With r2SCAN meta-GGA, we obtain for tetragonal CaCoSi (space group P4/nmm) a bulk elastic modulus of 65 GPa.
Calculations on a (112)-oriented surface of tetragonal Zr5In7Ga5Sn3 (space group I4/m) with r2SCAN meta-GGA yield a work function φ of 4.1 eV.
With r2SCAN meta-GGA, we obtain for a (110)-oriented surface of triclinic Zn8Be8Ge16PN31 (space group P1) a surface energy σ of 1.8 J m-2.
With r2SCAN+rVV10, we obtain for cubic Cu3TaTe2Se2 (space group F-43m) a calculated VBM–CBM gap of 1.4 eV.
With HSE06 hybrid DFT, we obtain for Cu2HgSiO4 (space group Pmn21) a calculated VBM–CBM gap of 0.4 eV.
Calculations on a (10-11)-oriented surface of hexagonal BaAuAs (space group P6_3/mmc) with r2SCAN meta-GGA yield a surface energy σ of 0.7 J m-2.
Calculations on tetragonal Mg2AgIn (space group P4/mmm) with r2SCAN meta-GGA yield a ΔHf of -0.2 eV/atom.
With HSE06 hybrid DFT, we obtain for monoclinic Sr4Bi2O (space group P2_1/c) a calculated VBM–CBM gap of 1.0 eV.
Calculations on D019 WIr3 (space group P6_3/mmc) with r2SCAN+rVV10 yield a net magnetic moment μ of 0.0 μ_B/atom.
Calculations on the (110) surface of HgBe3Te4 (space group I-42m) with r2SCAN+rVV10 yield a surface energy σ of 0.5 J m-2.
Calculations on monoclinic Mo2Pt (space group P2_1/m) with r2SCAN meta-GGA yield a mean atomic volume of 15 A^3/atom.
Calculations on a (01-15)-oriented surface of rhombohedral Sc2CuAl3 (space group R-3m) with r2SCAN meta-GGA yield a surface energy σ of 1.6 J m-2.
Calculations on orthorhombic Sr2WO5 (space group Pnma) with HSE06 hybrid DFT yield a calculated Eg^dir of 4.46 eV, a mass density of 6.64 g/cm³ and an E_hull (compound itself excluded from the hull) of 10 meV per atom. In experiments on Sr2WO5 (Pna21), the band gap is 4.0 eV (powder, UV-vis diffuse reflectance).
With the study of a defect (r2SCAN, against HSE06's band edges, with one trapped carrier's self-interaction removed), we obtain for O vacancy in AgIn8GaAl6O24 (space group P-6m2) a defect formation energy (DFE) with EF at the center of the band gap, under defect-favoring growth conditions of 1.39 eV.
Calculations on tetragonal Fe2TcIn (space group I4/mmm) with r2SCAN meta-GGA yield a shear modulus μ of 64 GPa and a Young modulus of 167 GPa.
Calculations on tetragonal CaTiO3 with r2SCAN meta-GGA yield a ΔHf of -3.4 eV/atom. Experiment gives CaTiO3 (perovskite, Pnma) a formation enthalpy of -1660.8 kJ/mol (298 K).
Calculations on LiZn7V7O24(SO4) (space group P1) with DFT (PBEsol) yield a ΔHf of -2.0 eV/atom.
With r2SCAN meta-GGA, we obtain for cubic Dy5Tm3Ir2In2 (space group F-43m) (remark: 4f levels left out) a calculated VBM–CBM gap of 0.0 eV.
With r2SCAN+U, we obtain for triclinic V5O12 (space group P-1) a mean atomic volume of 15 A^3/atom.
Calculations on Ba6Cr5VO24 (space group P21/m) with r2SCAN+U yield a mass density of 4.51 g/cm³ and an E_hull (compound itself excluded from the hull) of 39 meV per atom.
With r2SCAN meta-GGA, we obtain for trigonal Na2LaAcO2N2H2 (space group P-3m1) a ΔHf of -1.5 eV/atom.
Calculations on K2MgSnSe2S2 (space group P-421m) with DFT (PBEsol) yield a shear modulus μ of 14 GPa and a Young modulus of 35 GPa.
Calculations on a (001)-oriented surface of tetragonal TaNbSn (space group P4/nmm) with r2SCAN meta-GGA yield a H2O adsorption energy ΔE_ads in the molecular state from r2SCAN of -0.14 eV.
With r2SCAN meta-GGA, we obtain for triclinic Mg4HfSn4GeF30 (space group P1) an ε_STH − ε_VBM of 3.22 eV and a self-trapping energy of the hole polaron of 1.68 eV.
Calculations on a (10-1)-oriented surface of monoclinic Sr2Cu2MgZrSe6 (space group P2_1/c) (against: TiO2) with band alignment (HSE06, as a correction to r2SCAN) (remark: about 1.0 eV less on a face of like energy) yield an E_CBM − E_CBM(rutile TiO2) at the HSE06 level of 1.64 eV.
With r2SCAN meta-GGA, we obtain for monoclinic Sn6Sb4OTe (space group Cm) a bulk elastic modulus of 37 GPa.
With r2SCAN meta-GGA, we obtain for orthorhombic V3Ni10Cu5Pb2 (space group Amm2) a flatness of the equilibrium crystal shape of 9.43, a largest {hkl} Wulff area fraction of 83 %, a weighted surface energy γ̄ (Wulff shape) of 0.50 J m-2 and an equilibrium morphology sphericity of 0.46.
Calculations on monoclinic Ta5WCrC5 (space group Cm) with r2SCAN meta-GGA yield a mean atomic volume of 12 A^3/atom.
Calculations on tetragonal Sc3Zr6Ga2Ge6Te (space group P-4m2) with r2SCAN+rVV10 yield a net magnetic moment μ of 0.0 μ_B/atom.
Calculations on hexagonal V10Ge5C6 (space group P-6m2) with r2SCAN meta-GGA yield a mass density of 6.48 g/cm³, an E_hull (compound itself excluded from the hull) of 38 meV per atom, a cohesive energy of the solid of 5.80 eV/atom and a density of states at the Fermi energy of 0.65 per eV per atom.
With r2SCAN+rVV10, we obtain for tetragonal NaAl3Ge (space group P4/nmm) a weighted surface energy γ̄ (Wulff shape) of 0.62 J m-2, a largest {hkl} Wulff area fraction of 47 %, a flatness of the equilibrium crystal shape of 2.24, an elongation of the equilibrium crystal habit of 1, an equilibrium morphology sphericity of 0.85 and a formation energy E_f of 5 nm NPs of -0.002 eV/atom.
With HSE06 hybrid DFT, we obtain for rhombohedral K3NaSn4O6 (space group R3) a calculated VBM–CBM gap of 1.6 eV.